Calculated properties

HSE12s predicts that the (001) surface plane of La$_{3}$FeC$_{3}$ (lanthanum iron carbide) [Cmcm, orthorhombic] (13.6 Å thick) has a calculated bandgap energy of 0.00 eV.

DFT (LDA) gives IrCs$_{4}$SO$_{3}$ [Cm, monoclinic] a calculated bandgap energy of 0.20 eV.

DFT-HSE06 predicts that the (10$\bar{1}$0) surface plane of Ta-Ir-Co compound TaIrCo [P6$_{3}$/mmc, hexagonal] (3.7 Å thick) has a calculated bandgap energy of 0.00 eV.

DFT-r2SCAN predicts that the (010) surface plane of Sr$_{2}$N$_{2}$F [C2/c, monoclinic] (8.4 Å thick) has a calculated bandgap energy of 0.00 eV.

DFT-r2SCAN predicts that the (110) surface of CaHf4Zn5 [P4/mmm] (4.7 Å film) has a calculated bandgap energy of 0.00 eV.

DFT-r2SCAN predicts that the (100) surface plane of BaSrCdPBi [Cmc2$_{1}$, orthorhombic] (6.9 Å thick) has a calculated bandgap energy of 0.42 eV.

HSEsol predicts that a 2D sheet of PbFI [P4/nmm, tetragonal] (1-layer) has a calculated bandgap energy of 3.09 eV.

HISS predicts that the (100) surface plane of AlGaBAs$_{3}$ [Imm2, orthorhombic] (9.4 Å thick) has a calculated bandgap energy of 0.84 eV.

DFT-HSE06 predicts that the (11$\bar{2}$0) surface plane of FeBaTeO$_{6}$ [P312, trigonal] (10.2 Å thick) has a calculated bandgap energy of 2.03 eV.

DFT-HSE06 gives the (10$\bar{1}$0) surface plane of Mg-La-Pd-Au compound Mg$_{3}$La$_{3}$PdAu$_{2}$ [P$\bar{6}$2m, hexagonal] (20.1 Å thick) a calculated bandgap energy of 0.00 eV.

DFT-HSE06 gives the Ag-Au-In compound AgAu$_{3}$In [C2/c, monoclinic] a calculated bandgap energy of 0.00 eV.

DFT-HSE06 predicts that the (010) surface plane of Ti-Nb-Mo compound TiNb$_{2}$Mo$_{3}$ [Cmm2, orthorhombic] (11.3 Å thick) has a calculated bandgap energy of 0.00 eV.

HSE06+D3(BJ) predicts that the Cu-Bi compound CuBi [Pmma, orthorhombic] has a calculated bandgap energy of 0.00 eV. Experimentally, CuBi (NiAs type, P63/mmc) has a band gap of 0 eV (a metal, no gap).

TPSS predicts that the (110) surface plane of pyrite-type GeN$_{2}$ [Pa$\bar{3}$, cubic] (5.0 Å thick) has a calculated bandgap energy of 0.00 eV.

DFT-r2SCAN predicts that Ga8P2As4BiSb [I-42m] has a calculated bandgap energy of 0.41 eV.

evGW0@r²SCAN predicts that a 2D sheet of ordered GaTe$_{0.5}$S$_{0.5}$ [P6$_{3}$mc, hexagonal] (1-layer) has a calculated bandgap energy of 2.70 eV.

DFT-HSE06 gives the (010) surface of CoSn4 [Ccce] (17.2 Å film) a calculated bandgap energy of 0.00 eV.

vdW-DF2 gives the (11$\bar{2}$0) surface plane of Sr-Y-Au-Zn compound SrYAu$_{2}$Zn$_{2}$ [P$\bar{3}$m1, trigonal] (9.1 Å thick) a calculated bandgap energy of 0.00 eV.

HSEsol predicts that the (100) surface plane of Ca-Pt-Al compound CaPtAl [Pnma, orthorhombic] (3.5 Å thick) has a calculated bandgap energy of 0.00 eV.

r²SCAN+rVV10 predicts that the (100) surface plane of ordered Si$_{0.5}$Sn$_{0.5}$ [Pmna, orthorhombic] (slab thickness 6.3 Å, H-passivated) has a calculated bandgap energy of 1.27 eV.

evGW0@r²SCAN gives the (001) surface of TlCl [Fm-3m] (12.7 Å film) a calculated bandgap energy of 5.40 eV. When bulk TlCl (CsCl structure, Pm-3m) is measured, the band gap is 3.25 eV (4.2 K, indirect, X6+ to R6-).

DFT-r2SCAN gives BaV2CoO8 [P-3] (remark: doubtful) a calculated bandgap energy of 0.29 eV.

DFT-PBEsol gives a (100)-oriented film of Ba-Zn-Al compound BaZnAl$_{3}$ (roughly 13 angstroms thick) a calculated bandgap energy of 0.00 eV.

BLYP predicts that the Ru-Al compound Ru$_{2}$Al$_{3}$ [I4/mmm, tetragonal] has a calculated bandgap energy of 0.00 eV.

DFT-r2SCAN gives a (001)-oriented film of Y$_{2}$Sb (yttrium antimonide) (roughly 8 angstroms thick) a calculated bandgap energy of 0.00 eV.

HISS predicts that the (100) surface plane of CaAl$_{2}$Se$_{4}$ (calcium aluminum selenide) [I422, tetragonal] (7.4 Å thick) has a calculated bandgap energy of 4.27 eV.

GAM gives the (10$\bar{1}$0) surface plane of Yb$_{3}$AuIn$_{3}$Ge$_{2}$ (ytterbium gold indium germanide) [P$\bar{6}$2m, hexagonal] (6.3 Å thick) (remark: 4f levels left out) a calculated bandgap energy of 0.00 eV. Experimentally, bulk Yb3AuIn3Ge2 (P-62m) has a band gap of 0 eV (metallic, no gap).

DFT-HSE06 gives the (101) surface plane of MnAl (manganese aluminum) [P4/mmm, tetragonal] (8.5 Å thick) a calculated bandgap energy of 0.00 eV.

DFT-HSE06 gives the Co-Al compound CoAl$_{12}$ [Im$\bar{3}$, cubic] a calculated bandgap energy of 0.00 eV.

DFT-HSE06 predicts that the (010) surface plane of CdAg$_{2}$SiS$_{3}$Se [Cm, monoclinic] (3.9 Å thick) has a calculated bandgap energy of 2.90 eV.

DFT-HSE06 predicts that the (10$\bar{1}$0) surface plane of Ca-Pd compound Ca$_{2}$Pd [P$\bar{6}$2m, hexagonal] (20.5 Å thick) has a calculated bandgap energy of 0.00 eV.

rVV10 predicts that AgBSe$_{2}$ [P$\bar{1}$, triclinic] has a calculated bandgap energy of 0.70 eV.